Calculated properties

We ran r2SCAN meta-GGA on the (110) facet of Li₂GaPTe in P4/mmm (10.2 Å slab) and found that its density of states within about 0.2 eV of the Fermi level is 0.224 states/eV per atom.
We ran DFT-LDA on B20 MnSi and found that its density of states within about 0.2 eV of the Fermi level is 0.898 states/eV per atom, its spin polarisation near the Fermi level is -13.79 % and its largest spin moment on one atom is 0.731 μB. As measured, it has an ordered moment of 0.4 μB (cubic B20, for Mn, 0 K).
When the (010) surface of NiAl3 in C2/m (5.6 Å film) is calculated with r2SCAN meta-GGA (remark: doubtful: the average over energy may be far from the value at the Fermi level itself, and can even change the other way), the density of states within about 0.2 eV of the Fermi level is 0.526 states/eV per atom.
When the (100) surface of B11 TiAg in P4/nmm (10.1 Å film) is calculated with GGA-PBEsol, the density of states within about 0.2 eV of the Fermi level is 0.791 states/eV per atom.
When the (010) facet of Mg₃Cu₅ in Amm2 (12.0 Å slab) is calculated with DFT-LDA (remark: doubtful: the k-mesh, or the interpolation on it, may be too coarse), the density of states within about 0.2 eV of the Fermi level is 0.366 states/eV per atom.
When the (100) facet of pyrite PdSe₂ (15.8 Å slab) is calculated with PW91, the density of states within about 0.2 eV of the Fermi level is 0.563 states/eV per atom.
We ran vdW-DF-cx on the (111) facet of L12 Pt₃Fe in Pm3̄m (4.5 Å slab) (remark: not the ground state) and found that its density of states within about 0.2 eV of the Fermi level is 1.197 states/eV per atom, its spin polarisation near the Fermi level is -25.09 % and its largest spin moment on one atom is 3.240 μB.
When a sheet of 4H-NbSe2 in P-6m2 (2 layers) is calculated with r²SCAN+D3(BJ), the density of states within about 0.2 eV of the Fermi level is 0.896 states/eV per atom.